First-principles data

GGA-PBEsol gives BaO6SrTi2 (Imm2, orthorhombic) ((001) biaxial strain, ε = -0.75%) a total energy per atom referenced to zero strain of 1.679 meV/atom and a mean in-plane stress (negative in compression) of -2.913 GPa.
GGA-PBEsol gives Tl2Ga2SeTe3 (Cmcm) a total-energy difference E − E(ordered Fmm2) of -1.611 meV/atom.
GGA-PBE gives KLaO6Zr2 (Amm2, orthorhombic) (remark: doubtful) a conduction-band effective mass of 0.71 mₑ.
GGA-PBEsol gives a sheet of NdLaBr4 a WF of 3.84 eV.
GGA-PBE predicts that Ag5Cl2PS4 (Amm2, orthorhombic) (biaxially strained by +1.6% in the (010) plane, cell otherwise fixed) has an average distance from each atom to its closest neighbor of 2.362 Å, a smallest first-neighbour distance of chlorine of 2.632 Å and a longest Cl–X distance (X = first-shell neighbor) of 2.719 Å.
PET-MAD-S 1.6 (machine-learned potential) predicts that Al2Ba3Hf3 (P-4m2, tetragonal) has an atomic volume of 29.6 A^3/atom.
GGA-PBEsol predicts that HfO4Ta (R-3m, rhombohedral) (under uniaxial strain of -1.5% in the [0001] direction) has an atomic volume of 10.4 A^3/atom.
MACE-MPA-0+D3(BJ) (machine-learned potential) predicts that AlGa2N3 (P3m1, trigonal) ((0001) biaxial strain, ε = +3%) (remark: without LO-TO splitting) has a highest optical phonon frequency at Γ of 732 cm-1.
HSE06@PBE gives BiMg2Rb2Sb (P4mm, tetragonal) (under uniaxial strain of +1% in the [001] direction) a theoretical VBM–CBM gap of 1.17 eV.
PET-OMAD-S+D3(BJ) (machine-learned potential) gives alpha-quartz O2Si ((0001) biaxial strain, ε = +1%) a total energy per atom referenced to zero strain of 0.618 meV/atom and a mean in-plane stress (negative in compression) of 0.794 GPa.
CHGNet 0.3.0 (machine-learned potential) predicts that TiW (Cmmm) has a minimum optical phonon frequency ω_min at the Γ point (imaginary modes negative) of 104.1 cm-1.
r2SCAN meta-GGA gives Al2GaInN12Sc8 (P-1, triclinic) ((001) biaxial strain, ε = -4.5%) a minimum optical phonon frequency ω_min at the Γ point (imaginary modes negative) of 145.9 cm-1.
LAK predicts that Cu5NiSn2 (Pm) (-0.8% uniaxial strain along [001]) has a density of states within about 0.2 eV of the Fermi energy of 0.307 states/eV per atom.
GGA-PBEsol predicts that delafossite-type CuN2Ta (remark: doubtful) has a conduction-band effective mass of 0.31 mₑ.
GGA-PBE gives Ag2Ga (P-62m, hexagonal) a formation energy per atom of -0.05 eV/atom.
r2SCAN meta-GGA gives ZrRu6Ge3Si3 (P-6m2) a density of states within about 0.4 eV of the Fermi energy of 0.849 states/eV per atom.
GGA-PBE predicts that Ba3O9Sn2Zr (P-3m1, trigonal) (remark: doubtful: it includes the strain energy of another functional's geometry) has a formation energy per atom of -2.56 eV/atom.
GGA-PBE predicts that BaTi3O6 (R32) (remark: doubtful: it includes the strain energy of another functional's geometry) has a formation energy per atom of -2.75 eV/atom.
Experiment gives ClLi (Fm-3m) at ambient pressure a volume of 17.00 Å³/atom (diffraction). CHGNet 0.3.0 (machine-learned potential) predicts that rock-salt ClLi (under an applied pressure of 6 GPa) has an atomic volume of 15.0 A^3/atom.
MACE-MPA-0 (machine-learned potential) predicts that L12 FePt3 (Pm-3m, cubic) (remark: not the ground state) has a polycrystalline longitudinal sound velocity of 4.623 km s⁻¹, a polycrystalline transverse sound velocity of 2.365 km s⁻¹ and a θ_D from the mean sound velocity of 320.2 K.
GGA-PBE gives a nanosheet of Ge2S3Se (constrained to the Sn2S3Se lattice) (remark: doubtful) an electron affinity χ of 6.19 eV.
r2SCAN meta-GGA predicts that HfSb (Pm-3m, cubic) has a density of states within about 0.2 eV of the Fermi energy of 0.996 states/eV per atom and a Fermi velocity averaged over the Fermi surface of 4.908 10⁵ m/s.
PET-OMAD-S (machine-learned potential) gives Mo2ScTa (P2/m, monoclinic) ((001) biaxial strain, ε = +1%) a total energy per atom referenced to zero strain of 2.477 meV/atom and a mean in-plane stress (negative in compression) of 2.270 GPa.
Experimentally, unstrained LuFe2O4 (charge-ordered layered rhombohedral-derived, R-3m) has a saturation moment per atom of 0.4143 μB (magnetisation). PW91 gives LuFe2O4 (C2/m) (+1% biaxial strain in the (001) plane) a net spin moment of 0.00 μB per atom.